Crystal  Symmetry  Case  Theory  Remark  Result  lab value
Hf2Ti3N5  Immm  +3% biaxial (010) strain at constant perpendicular cell length  PET-OMAD-S (machine-learned potential)  -  strain energy 33.82 meV/atom; average in-plane normal stress (+ tensile, − compressive) 16.15 GPa  -
Sn2SeCTe5  P3m1  on the lattice of Ge2SeCTe5  rev-vdW-DF2  doubtful: the result may have an error that comes from the set-up or the analysis  average first-shell bond length around the Sn site 3.022 Å  -
CsGeI3  R3m  +0.5% (11-20) biaxial strain  HSE06@PBE  -  calculated smallest valence-to-conduction band gap at the same k-point 1.087 eV  unstrained CsGeI3 (R3m): band gap 1.63 eV
ScNbO4  P-4m2  -  BLYP  -  calculated smallest valence-to-conduction band gap at the same k-point 2.065 eV  ScNbO4 (P2/c): optical gap 4.8 eV (from a fit with excitons, not a Tauc plot, at room temperature, by diffuse reflectance, on a powder)
CuGaTe2  P4/mmm  -  DFT-PBEsol  -  formation energy per atom -0.09 eV atom⁻¹  CuGaTe2 (I-42d): formation enthalpy -168.2 kJ/mol
TaNbBi2  Imm2  -  DFT-PBEsol  without LO-TO splitting  top zone-centre optical mode 215 1/cm  -
HgZnSe2  P3m1  -  DFT-PBE  -  bulk modulus B_0 47 GPa  -
W2Si3C5  I-4m2  -  DFT-PBEsol  -  formation energy per atom 0.19 eV atom⁻¹  -